Simulation summary

When a Ta-on-W substitution in MoN3W2 (space group R32, rhombohedral) (doped with 12.5% tantalum) is calculated with r2SCAN meta-GGA, the lattice constant a is 4.966 Å, the lattice constant c is 8.598 Å, the mean distance from the doped site to its 6 nearest neighbours is 2.183 Å and the change in volume per atom is 0.521 %.
We ran PET-OMat-S (machine-learned potential) on a neutral Al monovacancy (site 2 of 2) in ordered In0.25Ga0.25Al0.5N (space group Pm, monoclinic) (pure-element reservoirs, 32-atom supercell) and found that its formation energy is 8.74 eV.
In experiments on Cu2O5S2Sc2Sr3 (I4/mmm), a = 4.076, c = 25.985 Å (diffraction). When Cu2O5S2Sc2Sr3 (space group I4/mmm, tetragonal) is calculated with GGA-PBEsol, the lattice constant a is 4.041 Å and the lattice constant c is 25.56 Å.
When a sheet of GeSSe (space group P3m1) (1 layer) is calculated with PBE+D3(BJ) (remark: doubtful), the electron affinity is 5.48 eV.
When a Cd-on-In substitution in BrInO (space group Pmmn, orthorhombic) (1/8 substitution) is calculated with PBE+D3(BJ) (remark: doubtful: the moment doesn't fit the electron count, so bands are partly filled on this k-mesh), the net spin moment of the cell is 0.501 μB and the largest spin moment on one atom is 0.048 μB.
When Mg substituting for Sn (site 5 of 5) in Si6GeSn5 (space group P3m1) (1 in 15) is calculated with PET-OMat-S (machine-learned potential), the substitution energy is 1.06 eV.
We ran WC on the (110) surface of ScGaAl2P4 (space group P4/mmm) (5.2 Å film) (remark: doubtful: it includes the strain energy of another functional's geometry) and found that its surface energy is 0.60 J/m².
When a 2D form of 1T-HfS2 (2-layer slab) is calculated with DFT-LDA, the ionization potential is 6.37 eV.
We ran PBE+D3(BJ) on a (11-20)-oriented surface of wurtzite ClCu (space group P63mc, hexagonal) (5.6 Å thick film) (remark: doubtful: it includes the strain energy of another functional's geometry) and found that its surface energy is 0.14 J/m².
When the (11-20) surface of Si2CGe (space group P3m1) (3.5 Å film) is calculated with GGA-PBE, the mean distance to the nearest neighbour is 1.931 Å, the distance between the film's outermost nuclei is 2.691 Å and the shortest distance between two atoms is 1.789 Å.
When an In-on-Sr substitution in cubic F2Sr (space group Fm-3m, cubic) (1/8 substitution) is calculated with r2SCAN meta-GGA, the net spin moment of the cell is 1 μB and the largest spin moment on one atom is 0.519 μB.
When a neutral O monovacancy (3-fold site) in Ba2LaNbO6 (space group C2/m, monoclinic) (supercell of 30 atoms) is calculated with GGA-PBE, the largest shift of a host atom is 0.112 Å.
We ran rev-vdW-DF2 on a (010)-oriented surface of ordered GaP0.8As0.2 (space group Cm, monoclinic) (3.9 Å thick film) and found that its ionization potential is 5.55 eV.
When a (110)-oriented surface of B2CoNi3 (space group Fmm2, orthorhombic) (5.4 Å thick film) is calculated with MACE-MPA-0 (machine-learned potential), the surface energy is 2.79 J/m².
We ran r2SCAN meta-GGA on a neutral Ga monovacancy (7-fold site) in Ga7Pt3 (space group Im-3m, cubic) (supercell of 40 atoms) and found that its density of states within about 0.4 eV of the Fermi level is 0.264 states/eV per atom.
We ran GGA-PBEsol on a Ti-on-Zr substitution in monoclinic O2Zr (space group P21/c, monoclinic) (1/8 substitution) and found that its lattice constant a is 5.092 Å, its lattice constant b is 5.170 Å, its lattice constant c is 5.277 Å, its mean distance from the doped site to its 7 nearest neighbours is 2.087 Å and its change in volume per atom is -1.868 %.